Simulation summary

3R-MoTe2 in R3m was studied in LDA, where its volume per atom equals 24 Å3/atom. In experiments on MoTe2 (P63/mmc), the volume is 24.96 Å³/atom (diffraction).
Within r²SCAN, BaSr2Ti2SnO9 in P3m1 is found to have a ΔH_f of -3.1 eV/atom.
Within GGA-PBE, In2AlBO6 in R32 (remark: doubtful: the cell and its end members may not have kept one structure) is found to have an alloy formation enthalpy from the R-3c parent compounds InBO3 and InAlO3 of 66.68 meV per atom.
Within GGA-PBE, a substitutional tungsten impurity in hcp Fe (with 4.17% tungsten) (remark: doubtful) is found to have a N(E) within ~0.4 eV of E_F of 1.375 states/eV per atom.
A (11-20)-oriented slab of HfNbC2 (around 8 Å thick, {110} surface in the parent cubic setting, substitutional V on the outermost Nb sites) was studied in GGA-PBEsol, where its N(E) within ~0.2 eV of E_F equals 0.301 states/eV per atom.
Within GGA-PBE, Cd4Te2SeS in P-42m is found to have a compression modulus of 40 GPa.
Within HSE03, β-Mn2V2O7 in C2/m is found to have a largest single-site spin moment (m_max) of 4.484 μ_B. In the lab, Mn2V2O7 (alpha, triclinic, P-1) shows an ordered moment of 5.19 μB (single crystal, for Mn, 4 K, single-crystal neutron diffraction refinement).
A sheet of WMoSe4 in C2/m (1 layer) was studied in vdW-DF-C09, where its harmonic average of the effective mass of holes over crystal directions equals 0.559 m_e.
Within GGA-PBEsol, germanium substituting for phosphorus (site 1 of 2) in In4P3As in I-42m (1 out of 12) (remark: doubtful) is found to have a total spin moment per cell of 0.258 μ_B and a largest single-site spin moment (m_max) of 0.029 μ_B.
NaBiSe2 in Fd-3m was studied in MACE-MPA-0 (machine-learned potential), where its volume per atom equals 28 Å3/atom.
the scheelite-type CaMoO4 (001) surface (5.8 Å thin film) was studied in MS2 (remark: doubtful: it includes the strain energy of another functional's geometry), where its surface energy γ equals 0.5 J m⁻².
Sc2Y2AlN5 in R3m was studied in GGA-PBEsol, where its lattice parameter a equals 3.232 angstrom and its lattice constant c equals 39.28 angstrom.
IrCoSi4 in P4/mmm was studied in GGA-PBE, where its volume per atom equals 14 Å3/atom.
Within r²SCAN, HfNbCN in R3m is found to have a N(E) within ~0.4 eV of E_F of 0.293 states/eV per atom.
Within GGA-PBE, GeSiO4 in Cmmm is found to have a calculated E_gap of 3.0 eV.
the D022 NbAl3 (100) surface (3.8 Å thin film) was studied in GGA-PBEsol, where its E_vac − E_F equals 4.2 eV.
Within r²SCAN, the Ge2Si (100) surface in Imma (hydrogen-terminated film, 5.9 Å thick) is found to have a calculated E_gap of 1.7 eV.
Within HSE, a two-dimensional (2D) nanosheet of Ga2SeS is found to have an electron affinity of 3.6 eV.
Cs2AgInBr3Cl3 in Fmm2 was studied in GGA-PBEsol (remark: doubtful), where its harmonic average of the effective mass of holes over crystal directions equals 0.494 m_e.
A neutral Sn vacancy (12-fold site) in La3Co4Sn13 in Pm-3n (40-atom cell, from the pure elements) was studied in GGA-PBE (remark: doubtful: it includes the strain energy of another functional's geometry), where its defect formation enthalpy ΔH_f equals -0.3 eV.
A neutral nitrogen vacancy (next to 3 Al and 1 In) in InGaAlN3 in P3m1 (pure-element reservoirs, 36-atom supercell) was studied in PET-OMat-S (machine-learned potential), where its defect formation enthalpy ΔH_f equals 3.4 eV.
the MgCd2ZnO4 (11-20) surface in P3m1 (5.1 Å thin film) was studied in GGA-PBEsol, where its surface energy γ equals 0.9 J m⁻².
Within GGA-PBE, rutile CrO2 in P42/mnm is found to have a volume per atom of 10 Å3/atom. In the lab, it shows a volume of 9.50 Å³/atom (diffraction).
Within rev-vdW-DF2, the marcasite-type RuTe2 (100) surface in Pnnm (13.4 Å thin film) (remark: doubtful: it includes the strain energy of another functional's geometry) is found to have a surface energy γ of 1.6 J m⁻².
Within GGA-PBEsol, a two-dimensional (2D) nanosheet of Pt4Se7Te (remark: doubtful) is found to have an ionization potential (IP) of 4.9 eV.
Cd6SeSTe4 in Cm was studied in HSE06@PBE, where its calculated E_gap equals 1.0 eV.
Within GGA-PBEsol, RuIr3Si8 in Cmmm is found to have a mass density of 8.240 g cm⁻³, a mean nearest-neighbour distance of 2.442 angstrom, a lattice parameter a of 8.008 angstrom, a lattice constant b of 11.44 angstrom, a lattice constant c of 3.971 angstrom and a mean bond length at the Ir site for 8-fold coordination of 2.459 angstrom.
SnPbGe2Si2 in Cm was studied in rSCAN (remark: doubtful: it includes the strain energy of another functional's geometry), where its alloy formation enthalpy from the Cm parent compounds SnGeSi and PbGeSi equals 6.343 meV per atom.
TaN in P-62m was studied in GGA-PBEsol, where its ΔH_f equals -1.4 eV/atom. Measurements on TaN (phase not stated) find a formation enthalpy of -251 kJ/mol, or -1.301 eV/atom (single crystal, 298 K).
the SnSiO4 (010) surface in Cmmm (13.0 Å thin film) was studied in HSE06@PBE, where its calculated E_gap equals 3.0 eV.
Within WC, the rock-salt NaH (001) surface (12.0 Å thin film) (remark: doubtful: it includes the strain energy of another functional's geometry) is found to have a surface energy γ of 0.2 J m⁻².
Within GGA-PBE, the LuY (10-10) surface in R-3m (5.0 Å thin film) is found to have a N(E) within ~0.2 eV of E_F of 2.557 states/eV per atom.